Compound & Space group & Method & Remark & Volume [Å³/atom] & measured \\
\hline
low-temperature orthorhombic sodium cyanide & Pmmn & DFT (PBEsol) & - & 15.6 & - \\
rhombohedral F$_6$HfMn & R$\bar{3}$ & r2SCAN+rVV10 & doubtful: it relaxed to a cell whose proportions differ from the given one's by over 8% & 14.1 & - \\
CaCu2InS4 & I-42m & r2SCAN+D3(BJ) & - & 19.5 & - \\
Ba4Zn2As3P & Cm & r2SCAN meta-GGA & - & 30.2 & - \\
orthorhombic C$_2$TaV$_2$ & Immm & r2SCAN+SOC & - & 11.4 & - \\
orthorhombic AlAs$_2$B$_3$P$_2$ & Fmm2 & r2SCAN meta-GGA & - & 14.7 & - \\
Cr3Si-type Nb$_3$Si & - & AM05 & - & 16.1 & Nb3Si (Pm-3m): volume = 18.79 Å³/atom (diffraction) \\
Zr2Ag3Ge & Pmm2 & r2SCAN meta-GGA & - & 18.5 & - \\
GaVO4 & P2/c & WC & - & 9.7 & - \\
tetragonal Ca$_4$HgO$_5$ & I4/m & DFT (PBEsol) & - & 13.6 & - \\
monoclinic HfS$_2$Se$_2$Ta & P2/m & HSE06+D3(BJ) & - & 20.6 & - \\
cubic Au$_4$In$_7$Sn & P$\bar{4}$3m & PET-OMAD-S (machine-learned potential) & - & 23.5 & - \\